Computed values

r2SCAN predicts that tetragonal Ta-Hg compound Ta8Hg (space group I4/mmm, #139) (ε = +2.4% along [110], all other strain components zero) has an avg. NN distance r_NN of 2.848 Å, a min. Hg–1NN distance of 2.926 Å and a longest Hg–neighbour distance in the first coordination sphere of 3.458 Å.

PET-OMAD-S (machine-learned potential) predicts that triclinic Ti-Nb-Mo-Al compound TiNbMoAl2 (space group P-1, #2) (uniaxial strain ∥ [001]: -1%) has a volume of 15.8 Å³ per atom.

PET-OMat-S (machine-learned potential) predicts that trigonal europium yttrium aluminum germanide Eu2YAl6Ge6 (space group P-31m, #162) has a VRH shear modulus G of 34.08 GPa, an E_VRH of 86.78 GPa, a C11 of 108.5 GPa, a C12 of 37.27 GPa, a C13 of 45.43 GPa and a C33 of 100.6 GPa.

PBEsol gives tetragonal potassium thallium niobium oxide K2TlNbO4 (space group I-42m, #121) a calculated direct band gap of 3.716 eV.

PBEsol predicts that monoclinic zirconium niobium telluride Zr2Nb3Te4 (space group Cm, #8) has an electronic density of states near the Fermi level (within about 0.2 eV) of 0.470 states/eV per atom.

HSE06+D3 gives monoclinic C4O2Se4 (space group P21/c, #14) a volume of 20.4 Å³ per atom.

HSE06 gives tetragonal Rb-Mn-Bi compound RbMnBi (space group P4/nmm, #129) a calculated direct band gap of 1.147 eV and a largest local spin magnetic moment μ_spin of 4.401 μ_B. Experimentally, RbMnBi (P4/nmm) has an ordered moment of 4.24 μB (for Mn, at 4.2 K, by neutron diffraction, on a powder).

HSE06 predicts that trigonal francium potassium iodide Fr2KI3 (space group P-3m1, #164) (P-3m1 configuration, 17% heteroatomic pairs) has a calculated electronic band gap of 4.43 eV.

EAM (force field) gives trigonal Co-Ni-Cu-Al compound CoNiCuAl2 (space group P3m1, #156) (at 3 GPa) a volume of 14.5 Å³ per atom.

r²SCAN+rVV10 gives tetragonal Pt-Ni-Au compound Pt5Ni4Au (space group P4/mmm, #123) a net magnetic moment μ of 0.53 μB/atom.

HSE06 predicts that orthorhombic potassium niobate (space group Amm2, #38) (at 10 GPa) has a volume of 12.1 Å³ per atom. In experiments on KNbO3 (Amm2) at ambient pressure, the volume is 12.94 Å³/atom (diffraction).

HSE06 gives monoclinic molybdenum tantalum sulfide Mo2TaS6 (space group C2/m, #12) an electronic density of states near the Fermi level (within about 0.2 eV) of 0.115 states/eV per atom.

rev-vdW-DF2 gives trigonal magnesium aluminum selenide Mg2Al2Se5 (space group P-3m1, #164) (at 3 GPa) a volume of 22.0 Å³ per atom.

r²SCAN+rVV10 predicts that orthorhombic Ir-Co-Ag compound IrCo6Ag5 (space group Cmmm, #65) has an electronic density of states near the Fermi level (within about 0.4 eV) of 0.634 states/eV per atom, a spin polarisation in the vicinity of the Fermi level of -59.23 % and a largest local spin magnetic moment μ_spin of 2.076 μ_B.

MS-B86bl predicts that orthorhombic Au-Pd-Ni-In compound Au2Pd3NiIn2 (space group Amm2, #38) (remark: doubtful: it includes the strain energy of another functional's geometry) has a heat of formation of -0.31 eV/atom.

PBEsol gives trigonal lead manganese chloride PbMn2Cl6 (space group P-31m, #162) (uniaxial strain ∥ [0001]: +1%) a volume of 24.8 Å³ per atom.